Calculated properties

Calculations on GaN (gallium nitride) ((0001) biaxial strain, ε = -1%) with SevenNet-0 (machine-learned potential) yield a total energy per atom referenced to zero strain of 2.885 meV/atom and a mean in-plane stress (negative in compression) of -3.991 GPa.

Experimentally, Ag (Fm-3m) has a plasma energy of 8.9 eV (Drude fit to optical data). With PBE, we obtain for Ag a D(E) averaged from about 0.2 eV below to about 0.2 eV above EF of 0.274 states/eV per atom, an average band velocity magnitude at EF of 13.95 10⁵ m/s, a ħω_p (directional average) of 8.990 eV and a directionally averaged resistivity–mean free path product of 8.664 10⁻¹⁶ Ω m².

With WC, we obtain for α-Ti (P63/mmc, hexagonal) ((0001) biaxial strain, ε = +0.8%) a frequency of the lowest Γ-point optical mode (negative values denote imaginary frequencies) of 118.8 cm-1.

With HSE06@PBE, we obtain for smithsonite (ZnCO3) a calculated minimum direct band gap of 6.875 eV.

Calculations on rock-salt LiCl (Fm-3m, cubic) ((110) biaxial strain, ε = +3%) with PET-MAD-S 1.6 (machine-learned potential) yield a total energy per atom referenced to zero strain of 6.762 meV/atom and a mean in-plane stress (negative in compression) of 2.079 GPa.

Calculations on Ti2Li intermetallic (P63/mmc, hexagonal) with PBEsol yield a polycrystalline shear wave velocity of 2.769 km/s and a Debye characteristic temperature from elastic data of 368.8 K.

Calculations on TaNb2C3 (tantalum niobium carbide) (P-3m1, trigonal) with PET-OMat-S (machine-learned potential) yield a modulus of rigidity (Hill average) of 165.2 GPa, a Young's modulus (Voigt–Reuss–Hill average) of 417.5 GPa, a C11 of 502.5 GPa, a C12 of 171.7 GPa, a C13 of 207.3 GPa and a C33 of 468.7 GPa.

Calculations on GaAlBP3 (P3m1, trigonal) with PBE yield a calculated minimum direct band gap of 0.956 eV.

With PBEsol, we obtain for ordered AlAs0.5Sb0.5 (P-4m2, tetragonal) (remark: doubtful) a low-frequency dielectric constant of 13.

In experiments on BAs (F-43m), the band gap is 1.82 eV (cubic (zinc blende), single crystal, 300 K, UV-visible absorption). Calculations on cubic BAs (F-43m) with r2SCAN yield a calculated VBM–CBM gap of 1.4 eV.

With PBEsol, we obtain for Cs2RbCl3 (P-3m1) a modulus of rigidity (Hill average) of 10.58 GPa, a Young's modulus (Voigt–Reuss–Hill average) of 26.79 GPa, a highest Γ-point phonon frequency of the simulation cell of 121.6 cm-1, a ΔH_mix relative to CsCl (Pm-3m) and RbCl (Pm-3m) of 6.889 meV/atom, a ν (Hill average) of 0.266 and a vL (polycrystal) of 2.916 km/s.

Experimentally, CaSi2 (R-3m) has a resistivity of 33.2 μΩ cm (3-layer polytype, polycrystal, 273 K). With r2SCAN, we obtain for 3R-CaSi2 (remark: doubtful) a bulk resistivity at room temperature of 43 μΩ cm.